cubic intermetallic VCo [Pm-3m, #221] by GGA-PBEsol → magnetic moment per atom 0.92 Bohr magnetons per atom
cubic Mn4Ru8SbAs3 [Pm-3m, #221] by PBEsol+SOC → magnetic moment per atom 0.99 Bohr magnetons per atom
monoclinic NbCr2Se5S [Cm, #8], -0.5% axial strain in the [010] direction by rev-vdW-DF2 → magnetic moment per atom 0.54 Bohr magnetons per atom
Ti2Cu3 [P4/nmm], +2.25% shear strain between [100] and [001] by SOGGA → magnetic moment per atom 0.06 Bohr magnetons per atom
tetragonal intermetallic WCo3 [P4/mmm, #123] by rVV10+SOC → magnetic moment per atom 0.86 Bohr magnetons per atom
orthorhombic barium cobalt oxide (BaCo2O3) [Cmmm, #65] by GGA-PBEsol → magnetic moment per atom 0.44 Bohr magnetons per atom
triclinic NiCO5 [P1, #1], ↑↓↑↓ spin order by r2SCAN+rVV10 → magnetic moment per atom 0.00 Bohr magnetons per atom
tetragonal intermetallic Ru4FeAl3 [P4/mmm, #123] by r²SCAN → magnetic moment per atom 0.00 Bohr magnetons per atom
tetragonal francium manganese arsenide (FrMnAs) [P4/nmm, #129] by HSE06 → magnetic moment per atom 0.00 Bohr magnetons per atom
tetragonal intermetallic Sc5Co4Ga [P4/mmm, #123], +0.8% axial strain in the [100] direction by r²SCAN → magnetic moment per atom 0.16 Bohr magnetons per atom
tetragonal intermetallic Hf3VRh4 [I4/mmm, #139] by HISS → magnetic moment per atom 0.36 Bohr magnetons per atom
rhombohedral intermetallic Ti7In4 [R-3m, #166] by GGA-PBEsol → magnetic moment per atom 0.04 Bohr magnetons per atom
rhombohedral LiVC2O6 [R-3, #148] by rMS-RPBEl → magnetic moment per atom 0.20 Bohr magnetons per atom
tetragonal intermetallic WFeNi6 [P4/mmm, #123], pressure: 10 GPa by GGA-PBEsol → magnetic moment per atom 0.57 Bohr magnetons per atom
tetragonal GdAgOSe [P4/nmm, #129] by DD-r2SCANH → magnetic moment per atom 1.75 Bohr magnetons per atom
TiMoReS6 [P3m1], at 1 GPa by HISS → magnetic moment per atom 0.08 Bohr magnetons per atom
tetragonal intermetallic Rh3Co5 [I-4m2, #119] by rMS-RPBEl → magnetic moment per atom 1.44 Bohr magnetons per atom
trigonal intermetallic Co8NiAg [P3m1, #156], +1% isotropic strain within the (11-20) plane by r²SCAN → magnetic moment per atom 1.49 Bohr magnetons per atom
orthorhombic Co6Ge5Al [Cmmm, #65] by GGA-PBEsol → magnetic moment per atom 0.36 Bohr magnetons per atom
monoclinic calcium nickel oxide (CaNi2O4) [P2/c, #13] by r²SCAN → magnetic moment per atom 0.29 Bohr magnetons per atom
LuMn2Sn2 [I4/mmm] by SCAN+rVV10 (remark: not the ground state) → magnetic moment per atom 1.55 Bohr magnetons per atom
monoclinic intermetallic Ni2Cu3Au3 [P2/m, #10] by GGA-PBEsol → magnetic moment per atom 0.04 Bohr magnetons per atom
hexagonal intermetallic UPtSn [P-62m, #189], +1% axial strain in the [1-100] direction by LDA → magnetic moment per atom 0.87 Bohr magnetons per atom
tetragonal intermetallic Ti2NbCu6Al3 [P4/mmm, #123], -1.5% isotropic strain within the (001) plane by r²SCAN → magnetic moment per atom 0.16 Bohr magnetons per atom
Mn3Fe3PdNi [Cmcm] by r²SCAN → magnetic moment per atom 2.46 Bohr magnetons per atom
tetragonal intermetallic Ti4IrCo [P4/mmm, #123], strained +1.2% in shear between [100] and [001] by r²SCAN (remark: doubtful) → magnetic moment per atom 0.08 Bohr magnetons per atom
trigonal calcium manganese fluoride (CaMnF6) [P312, #149] by rSCAN → magnetic moment per atom 0.38 Bohr magnetons per atom
hexagonal intermetallic Mn5Au [P-62m, #189] by vdW-DF-cx → magnetic moment per atom 3.04 Bohr magnetons per atom
ErOF [R-3m], +2% biaxial strain in the (0001) plane by GGA-PBEsol → magnetic moment per atom 1.00 Bohr magnetons per atom
Heusler FeCo2Ge [Fm-3m, #225], -1% isotropic strain within the (001) plane by GGA-PBEsol → magnetic moment per atom 1.33 Bohr magnetons per atom [lab value: unstrained FeCo2Ge (Fm-3m): saturation moment per atom 1.498 μB (polycrystal, saturation magnetization)]
tetragonal lithium calcium ruthenium oxide (LiCa2RuO6) [I4/m, #87], -0.8% axial strain in the [110] direction by HSE06 → magnetic moment per atom 0.10 Bohr magnetons per atom
tetragonal Hf4CrC2N3 [I4mm, #107], in the Ti4CrC2N3 lattice by HSEsol → magnetic moment per atom 0.25 Bohr magnetons per atom